Computed values

formula & space group & case & functional & remark & result & observed \\
\hline
AlGa2B2As5 & Cm & under biaxial strain of +0.5% in the (010) plane & PBEsol & doubtful: the gap is so narrow that the bands may be inverted & mh* (harmonic average over directions) 0.321 m_0 & - \\
CSe2 & Pnma & - & r2SCAN+D3(BJ) & - & calculated Eg^dir 2.487 eV & - \\
AgCS3 & R-3c & - & MACE-MPA-0 (machine-learned potential) & doubtful: it relaxed to a cell whose proportions differ from the given one's by over 8% & minimum optical phonon frequency ω_min at the Γ point (imaginary modes negative) 39.71 cm-1 & - \\
ZnAu5Ag4 & P2/m & [100] axis strained uniaxially by +0.5% & MGGAC & - & calculated energy band gap 0.00 eV & - \\
Al2GaScN4 & Cm & - & r2SCAN & - & E_form -1.39 eV/atom & - \\
GaBN2 & P3m1 & +2% biaxial strain in the (0001) plane & PBEsol & - & static dielectric constant ε0 11.5 & - \\
Ni2Ru2CoRh & Cm & - & LDA & - & magnetic moment per atom 0.25 μB/atom & - \\
RuNbLiSi & F-43m & - & LDA & without LO-TO splitting & highest optical phonon frequency at Γ 475 cm-1 & - \\
Ag2Ge3 & P63/mmc & - & rVV10 & doubtful & electronic DOS in a window of about ±0.2 eV centered on the Fermi energy 0.560 states/eV per atom & - \\
NbTaSi2P2 & Pm & - & mBEEF & - & calculated energy band gap 0.00 eV & - \\
Ga2PAs & Cm & under biaxial strain of +3% in the (010) plane & PET-OMat-S (machine-learned potential) & - & E_strain 17.63 meV/atom; mean biaxial stress (tension positive) 4.067 GPa & - \\
SnCdCu2S4 & C2 & - & TPSSh & - & calculated energy band gap 0.73 eV & SnCdCu2S4 (I-42m): band gap 1.38 eV \\
Al10WMo & P312 & - & optB86b-vdW+SOC & - & electronic DOS in a window of about ±0.4 eV centered on the Fermi energy 0.192 states/eV per atom & - \\
KAsN2 & Fd-3m & - & WC & - & cell volume per atom 16.6 Å³ per atom & - \\
SnZnCu2S4 & C2 & - & HSE06 & - & calculated energy band gap 1.36 eV & - \\
IrTiSi & Pnma & - & r2SCAN & - & cell volume per atom 14.5 Å³ per atom & - \\
TlU2Se6 & Immm & under biaxial strain of +2.4% in the (001) plane & PBEsol & - & length of lattice vector a 3.998 Å; unit-cell edge length b 5.617 Å; unit cell dimension c 20.93 Å; calculated density 8.154 g/cm^3; average nearest-neighbour interatomic distance 2.875 Å; shortest U–neighbor distance in the first coordination shell 2.838 Å & TlU2Se6 (Immm): a = 4.039, b = 5.552, c = 21.646 Å (single crystal, 100 K, single-crystal XRD, on the paper's own axes) \\
Fe2Y3B2N3 & I4/mmm & FM spin arrangement & HSE06 & - & maximum site-projected spin moment 2.080 μB & - \\
HfNbCSn & P-3m1 & - & RPA@r2SCAN & - & E_form -0.69 eV/atom & - \\
IrNa2F6 & P-31m & pressure: 15 GPa & rev-vdW-DF2 & - & calculated energy band gap 0.00 eV & - \\
Ni8AuCoV2 & P-4m2 & - & MACE-MPA-0 (machine-learned potential) & - & minimum optical phonon frequency ω_min at the Γ point (imaginary modes negative) 29.81 cm-1 & - \\
Sc2CI2 & R-3m & relaxed from C2/m & LDA & doubtful: it includes the strain energy of another functional's geometry & relative total energy (P-3m1 phase taken as zero) 0.52 meV/atom & - \\
GeSiO4 & Cmmm & - & HSE06 & - & E_form -2.20 eV/atom & - \\
WNb2Si3C6 & P3m1 & - & r2SCAN & - & cell volume per atom 12.1 Å³ per atom & - \\